{"formula": "tetragonal titanium zirconium oxide (Ti₂Zr₂O)", "sg": "P4/mmm, tetragonal", "case": "fixed Hf₂Zr₂O cell", "xc": "PBEsol+DMFT", "largest long-lived d-shell local moment in the paramagnetic state [Bohr magnetons]": 0.322, "largest instantaneous d-shell magnetic moment [Bohr magnetons]": 1.689, "ratio of the quasiparticle effective mass to the band mass": 1.232}
{"formula": "L10 CoPt", "case": "[001] axis strained uniaxially by +1%", "experiment": "unstrained CoPt (P4/mmm): volume 13.34 Å³/atom (diffraction)", "xc": "optB88-vdW", "mean atomic volume [Å3/atom]": 13.5}
{"formula": "monoclinic In₅P₂Bi₂Sb", "sg": "C2, monoclinic", "case": "(001) plane strained biaxially by -1.5%", "xc": "PET-OMAD-S (machine-learned potential)", "elastic strain energy [meV per atom]": 3.223, "mean in-plane stress σ_∥ (positive = tensile) [GPa]": -1.066}
{"formula": "PSe2", "sg": "R-3m", "xc": "vdW-DF-cx", "near-Fermi-level density of states (DOS, window half-width ≈ 0.2 eV) [states/eV per atom]": 0.445}
{"formula": "orthorhombic BrF₅", "sg": "Cmc2₁, orthorhombic", "xc": "r2SCAN+D3(BJ)", "conduction-band effective mass [mₑ]": 1.94}
{"formula": "rhombohedral barium magnesium tin oxide (BaMgSn₂O₆)", "sg": "R3, rhombohedral", "xc": "r²SCAN", "calculated bandgap [eV]": 2.62}
{"formula": "orthorhombic calcium titanium oxide (Ca₃Ti₂O₇)", "sg": "Imm2, orthorhombic", "experiment": "Ca3Ti2O7 (Cmc21): density 3.75 g/cm³ (annealed at 1200 C)", "xc": "PBEsol", "unit cell dimension a [Å]": 3.831, "cell length b [Å]": 19.29, "lattice parameter c [Å]": 3.894, "density [g/cm³]": 3.786, "average nearest-neighbour interatomic distance [Å]": 1.990}
{"formula": "SrMgAl4", "sg": "F-43m", "xc": "MACE-MPA-0 (machine-learned potential)", "bulk modulus B [GPa]": 53}